Computed values

Rh3Ni2Cu (P3m1) / DFT (PBEsol) / volume 12 A^3/atom
Sr2MgReO6 (I4/m) / r2SCAN meta-GGA / volume 12 A^3/atom; vs experiment: Sr2MgReO6 (I4/mmm): volume = 12.30 Å³/atom (diffraction)
Ba4Sr3MgGe4 (barium strontium magnesium germanide) (Pm, monoclinic), under biaxial strain of +2.25% in the (001) plane / DFT (PBEsol) / volume 34 A^3/atom
C5H8O3S2 (P2_1/c, monoclinic) / PET-MAD-S 1.6+D3(BJ) (machine-learned potential) / volume 11 A^3/atom; vs experiment: volume = 11.37 Å³/atom (150 K, diffraction)
C2Cl4N3P (Cmcm) / rVV10 / volume 19 A^3/atom
SnAu2BaSeO3 (P1, triclinic) / DFT (PBEsol) / volume 21 A^3/atom
Pb2Si6C7Ge (R3m) / r2SCAN meta-GGA / volume 13 A^3/atom
Sn2SiGeO8 (I-4m2, tetragonal) / DFT (PBEsol) / volume 11 A^3/atom
gamma-TiAl (P4/mmm), +0.75% uniaxial strain along [110] / MACE-MPA-0 (machine-learned potential) / volume 16 A^3/atom
Rb2InBiCl6 (Fm-3m) / r2SCAN meta-GGA / volume 36 A^3/atom
C10H8N2S2 (P2_1/c, monoclinic), under 6 GPa / r²SCAN+D3(BJ) / volume 8 A^3/atom; vs experiment: C10H8N2S2 (P21/c) at ambient pressure: volume = 10.94 Å³/atom (153 K, diffraction)
Lu2Mo2C3 (lutetium molybdenum carbide) (C2/m, monoclinic), under biaxial strain of -1.5% in the (001) plane / r2SCAN meta-GGA / volume 14 A^3/atom